HSE06 gives rhombohedral ZrCdO$_3$ in R$\bar{3}$, no. 148 a calculated least direct gap of 4.98 eV.

HSE06 predicts that cubic GeO$_2$ in Pa$\bar{3}$, no. 205 has a volume of 9 Å³ per atom. In the lab, GeO2 (P42/mnm) shows a volume of 9.21 Å³/atom (diffraction).

r²SCAN predicts that hexagonal CsC$_6$ in P6/mmm, no. 191 has a shear modulus of 66 GPa and a Young's modulus of 166 GPa.

r²SCAN gives a (101)-oriented tetragonal ZnIr$_4$ surface in I4/m, no. 87 a work function of 5.0 eV.

r²SCAN+rVV10 predicts that tetragonal InBe$_2$PN$_4$ in I$\bar{4}$2m, no. 121 has a density of 4.90 g/cm³, an energy above competing phases of 67 meV/atom and a cohesive energy of 5.04 eV/atom.

the free ion's multiplets predicts that rhombohedral TbKS$_2$ in R$\bar{3}$m, no. 166 has a free f ion's effective moment at 300 K of 9.7 μB.

r²SCAN gives hexagonal PaSc$_2$CsS$_4$ in P$\bar{6}$m2, no. 187 an energy of formation of -1.9 eV per atom.

r²SCAN+rVV10 predicts that rhombohedral Be$_2$Ca$_3$As$_2$S$_2$ in R$\bar{3}$m, no. 166 has a density of 3.28 g/cm³, an energy above competing phases of 8 meV/atom and a cohesive energy of 4.49 eV/atom.